formula; symmetry; case; functional; remark; result; experiment
Cu2SiSe3; Cc, monoclinic; (010)-oriented surface, 11.6 Å film; PBEsol+U; -; calculated minimum direct band gap 0.969 eV; -
NiWO4; P2/c; (010) surface, 16.9 Å film; vdW-DF; not the ground state; calculated E_gap 0.65 eV; NiWO4 (P2/c): optical gap 3.0 eV (from a Tauc plot that assumes an indirect gap, at room temperature, by optical absorption, on a platelet of compacted powder)
ScInGaN3; P3m1, trigonal; neutral gallium vacancy (V_Ga) (site 1 of 2), 36-atom cell; r2SCAN+D3(BJ); -; "calculated largest energy gap near the Fermi level 0.306 eV; calculated highest occupied to lowest unoccupied eigenvalue gap 0.306 eV"; -
Ag9Zn2Ga; P4/mmm, tetragonal; neutral zinc on the silver site (Zn_Ag) (site 4 of 4), 24-atom cell; HSE; -; near-Fermi-level density of states (DOS, window half-width ≈ 0.4 eV) 0.243 states/eV per atom; -